Computed values

Formula, Symmetry, System, Theory, Remark, Result, experiment
MgPbO2, Amm2, -, MACE-MPA-0+D3(BJ) (machine-learned potential), without LO-TO splitting, maximum zone-center phonon frequency (no LO-TO splitting) 495 1/cm, -
BiSb3Te6, -, free-standing 2D crystal, DFT (LDA), doubtful, mh* (harmonic average over directions) 0.472 m₀, -
VMoS2Te2, P-6m2, at the lattice parameters of WMoS2Te2, PBE+D3(BJ), -, average nearest-neighbor distance 2.548 Å; average nearest-neighbor distance at the 6-coordinate V site 2.394 Å, -
La2AgZnSb4, P-4m2, -1% (001) biaxial strain, DFT-PBE, -, mean atomic volume 26 Å3/atom, -
SrCaZr2O6, Cmmm, -, DFT-r2SCAN, -, average electron effective mass 0.55 m₀, -
Lu2WTe6, R-3, at 1.5 gigapascals, DFT-PBE, -, volumetric mass density 7.977 g/cm^3; average nearest-neighbor distance 2.804 Å; average nearest-neighbor distance at the 10-coordinate Lu site 3.323 Å, -
Pb2ZrTiO6 (lead zirconate titanate 50/50), R3m, -, DFT-r2SCAN, -, mh* (harmonic average over directions) 0.658 m₀, -
K2PtC2, P-3m1, +1% (0001) biaxial strain, DFT-PBEsol, -, E_strained − E_unstrained 0.694 meV atom⁻¹; average in-plane stress (tensile positive) 0.552 GPa, -
Tl2Ga2SeTe3, Cmmm, -, PET-OMAD-S (machine-learned potential), -, polycrystalline shear wave velocity 1.377 km/s; Debye characteristic temperature from elastic data 149.6 K, -
hcp zinc metal, -, under uniaxial strain of +1% in the [0001] direction, PBE+D3(BJ), -, average DOS within approximately ±0.2 eV of the Fermi level 0.184 states/eV per atom; average Fermi velocity 14.64 10⁵ m/s; applied uniaxial stress (σ > 0 for tension) 1.602 GPa, -
Ta4Nb3C7, R3m, +2% biaxial strain in the (0001) plane, DFT-PBEsol, -, unit-cell parameter a 3.207 Å; lattice constant c 53.11 Å; volumetric mass density 11.45 g/cm^3; average nearest-neighbor distance 2.237 Å; shortest Ta–neighbor distance in the first coordination shell 2.230 Å; distance from tantalum to the furthest atom in its first coordination sphere 2.245 Å, -
RuNbO4, Cmmm, at the lattice parameters of TaNbO4, DFT-PBEsol, -, average DOS within approximately ±0.2 eV of the Fermi level 0.629 states/eV per atom, -
ZrSi2O6, C222, +1.5% biaxial strain in the (001) plane, CHGNet 0.3.0 (machine-learned potential), -, mean atomic volume 18 Å3/atom, -
Zr6AlSb, C2/m, +2% (001) biaxial strain, SevenNet-l3i5 (machine-learned potential), -, mean atomic volume 22 Å3/atom, -
CoPt2Cu2, R3m, -, WC, -, average DOS within approximately ±0.2 eV of the Fermi level 0.777 states/eV per atom; spin polarization around the Fermi energy -54.40 %; maximum local spin moment 1.767 Bohr magnetons, -
tetragonal PbTiO3, P4mm, +0.8% uniaxial strain along [001], DFT-HSE06, -, calculated energy gap 3.2 eV, -
WMo, Cmme, "+2% biaxial strain in (010), no Poisson relaxation", DFT-PBE, without LO-TO splitting, maximum zone-center phonon frequency (no LO-TO splitting) 223 1/cm, -
rock-salt hafnium(III) nitride, Fm-3m, -, optB88-vdW, -, average DOS within approximately ±0.2 eV of the Fermi level 0.308 states/eV per atom; average Fermi velocity 10.71 10⁵ m/s; Voigt–Reuss–Hill shear modulus 159.2 GPa; isotropic Young's modulus in the Voigt–Reuss–Hill (VRH) scheme 399.9 GPa; c11 590.7 GPa; c12 115.2 GPa, "shear modulus 202 GPa (cubic), Young's modulus 420 GPa (ceramic, 298 K, stoichiometric, porosity unknown), C11 679 GPa (295 K, neutron scattering), C12 119 GPa (295 K, neutron scattering)"
YAl3B4N8, Pmm2, -, DFT (LDA), doubtful: it includes the strain energy of another functional's geometry, formation enthalpy -0.9 eV/atom, -
CuAu-ordered InGaSb2, P-4m2, -, DFT (LDA), -, Voigt–Reuss–Hill shear modulus 25.20 GPa; isotropic Young's modulus in the Voigt–Reuss–Hill (VRH) scheme 64.99 GPa; c11 87.04 GPa; c12 27.46 GPa; c13 39.76 GPa; c33 75.10 GPa, -
TiC (titanium(IV) carbide), P63mc, -, DFT-PBE, -, volumetric mass density 4.447 g/cm^3; average nearest-neighbor distance 2.038 Å; unit-cell parameter a 3.157 Å; lattice constant c 15.54 Å; average nearest-neighbor distance at the 4-coordinate Ti site 2.109 Å, "TiC (NaCl type, Fm-3m): density 4.938 g/cm³ (X-ray density)"
Cs5Cl3Br2, Immm, -, optB88-vdW, -, calculated Eg (direct) 4.422 eV, -
ScCo3B2, P6/mmm, +1.5% (11-20) biaxial strain, DFT-PBEsol, -, average DOS within approximately ±0.2 eV of the Fermi level 0.593 states/eV per atom, -
LaYTa2O8, C2, -, RPBE, doubtful: it includes the strain energy of another functional's geometry, formation enthalpy -3.0 eV/atom, -